Simulation summary

Hf4ZnGa11 (P4mm); r²SCAN; interband imaginary permittivity ε″ at 3 eV 24; interband imaginary permittivity ε″ at 5 eV 11
La<sub>6</sub>PSe<sub>5</sub> (C2/m); r2SCAN+rVV10; electronic DOS at the Fermi energy 0.51 per eV per atom
ZnSbAsO<sub>6</sub> (P-31c); r²SCAN; E above hull 53 meV per atom; cohesive energy E<sub>c</sub> 4.11 eV per atom; density 6.14 g/cc; heat of formation with spin-orbit effects included -1.449 eV per atom
Sc<sub>5</sub>FeCu<sub>4</sub> (P4/mmm); r2SCAN + spin-orbit coupling; magnetocrystalline anisotropy energy per unit volume -0.29 MJ/m³; magnetic anisotropy energy (MAE) -0.31 meV per magnetic atom; spin magnetization 0.08 T
ScZr<sub>2</sub>Cu (Immm); r²SCAN; Sc 3d partial density of states at the Fermi level per eV per Sc atom 0.76; Zr 4d partial density of states at the Fermi level per eV per Zr atom 1.03; Cu 3d partial density of states at the Fermi level per eV per Cu atom 0.16
VPt9Sn2 (P4/mmm); r²SCAN; bulk resistivity times mean free path along the axis where the product is largest 37.3 ×10⁻¹⁶ Ω m²; current spin polarization 23 %
Ca2TiRh5Si2 (P4/mbm); r²SCAN; heat of formation -0.82 eV per atom
NaCaPuCl6 (P-31c); r2SCAN+U; average Bader volume per Na atom 10.2 Å³; average Bader volume per Ca atom 13.2 Å³; average Bader volume per Pu atom 20.5 Å³; average Bader volume per Cl atom 35.5 Å³
KBiCl<sub>6</sub> (P1); r2SCAN + spin-orbit coupling; magnitude of the valence-band spin splitting 5 meV; spin splitting of the conduction band 170 meV
ScTiTa<sub>2</sub>C<sub>4</sub> (P2/m); r²SCAN; average Bader volume per Sc atom 8.5 Å³; average Bader volume per Ti atom 8.3 Å³; average Bader volume per Ta atom 10.7 Å³; average Bader volume per C atom 12.7 Å³
C<sub>30</sub>H<sub>22</sub> (P-1); r2SCAN+rVV10; elastic constant C<sub>24</sub> -0.5 GPa; elastic constant C<sub>25</sub> -1.3 GPa; elastic constant C<sub>26</sub> -2.6 GPa; elastic constant C<sub>34</sub> 0.5 GPa; elastic constant C<sub>35</sub> 0.5 GPa; elastic constant C<sub>36</sub> 0.8 GPa
Li<sub>2</sub>(SH)(SeH) (Pmc2<sub>1</sub>); r2SCAN + spin-orbit coupling; magnitude of the valence-band spin splitting 0.00 meV; spin splitting of the conduction band 0.00 meV; k-linear conduction-band spin-splitting coefficient 0.08 eV Å
HgPdF<sub>4</sub> (P2<sub>1</sub>/c); r²SCAN; magnitude of the Pd spin magnetic moment with spin-orbit coupling 1.36 Bohr magnetons
C<sub>14</sub>H<sub>14</sub>N<sub>8</sub>NiO<sub>2</sub> (P2<sub>1</sub>/c); r2SCAN+rVV10; bulk-to-shear modulus ratio 1.89; longitudinal speed of sound 4.00 km s⁻¹; shear wave velocity 2.22 km s⁻¹; v<sub>m</sub> 2.48 km s⁻¹; Debye characteristic temperature 349 K; glass limit of κ<sub>lat</sub> 1.1 W/m·K
PrNi<sub>4</sub>Cd (F-43m); r²SCAN; real part of the dielectric function at 633 nm -9.5; imaginary part of the dielectric function at 633 nm 22
Mn<sub>3</sub>Al<sub>4</sub>Cr<sub>2</sub>O<sub>12</sub> (C2/m); r2SCAN+U; distance between the nearest aluminum and oxygen atoms 1.91 angstrom; distance between the nearest chromium and oxygen atoms 2.00 angstrom; distance between the nearest manganese and oxygen atoms 2.02 angstrom
TaNi<sub>2</sub>Pt (Cmcm); r²SCAN; tantalum 5d occupation number per atom 4.0; band center ε_5d − E<sub>F</sub> of occupied Ta states -3.72 eV; nickel 3d occupation number per atom 8.8; band center ε_3d − E<sub>F</sub> of occupied Ni states -2.27 eV; platinum 5d occupation number per atom 8.9; band center ε_5d − E<sub>F</sub> of occupied Pt states -4.62 eV
CoPt (Pmma); r²SCAN; heat of formation -0.13 eV per atom; vs measured: CoPt (P4/mmm): formation enthalpy = -0.13 eV/atom (thermochemical compilation)
Sr2VS4 (P21/m); r2SCAN+rVV10; heat of formation -1.83 eV per atom
Cs<sub>3</sub>Rb<sub>2</sub>BaBr<sub>6</sub> (C2/m); r2SCAN+rVV10; average QTAIM charge of Cs 0.77 e; average QTAIM charge of Rb 0.82 e; average QTAIM charge of Ba 1.38 e; average QTAIM charge of Br -0.89 e
TbSeBr (Pmmn); r2SCAN+rVV10; average Bader volume per Tb atom 16.8 Å³; average Bader volume per Se atom 35.8 Å³; average Bader volume per Br atom 39.3 Å³
Ce<sub>2</sub>FeO<sub>5</sub> (Pnma); r2SCAN+U; volume 14.5 Å^3/atom
Y<sub>3</sub>Rh<sub>7</sub>Pt<sub>2</sub> (R-3m); r²SCAN; hyperbolic bandwidth 0.00 eV; mean imaginary part of the interband dielectric function from 800 to 2500 nm 66
Sc<sub>3</sub>Pd<sub>3</sub>Al<sub>2</sub> (P6<sub>3</sub>/mcm); r²SCAN; reflectivity (450 nm) 48 %; reflectivity (550 nm) 54 %; reflectivity (633 nm) 57 %; reflectivity (650 nm) 57 %